DFT results

[r2SCAN+rVV10 with HSE06 band edges] Fm-3m Al(111) on Cmcm BaPdS2(110), fit 2 (remark: this method failed a lab check: a barrier's change between two metals on one substrate): ΦBn = 0.103 eV, ΦBp = 1.10 eV
[DFT-r2SCAN] BBa2FN2 [Pnma]: mass density = 4.71 g/cm³, energy relative to competing phases = -1 meV atom⁻¹, cohesion energy = 5.42 eV/atom
[r2SCAN+rVV10 with HSE06 band edges] potassium bromide (100) [Fm-3m]/rubidium pentasulfide (001) [P2_12_12_1] stack: valence-band edge of KBr above that of Rb2S5 = -1.39 eV, conduction-band edge of KBr above that of Rb2S5 = 1.37 eV
[DFT-r2SCAN] Ti4Ni2O [R3m]: cell volume per atom = 12.9 Å³ per atom; vs experimental value: Ti4Ni2O (Fd-3m): volume 12.98 Å³/atom (diffraction)